How well do first-principles methods describe YbCuGa3 (C2/m)?

Volume
- lab: 18.91 Å³/atom (296 K, diffraction)
- calculated, PBE: 18.5 Å³/atom
- calculated, r²SCAN: 17.77 Å³/atom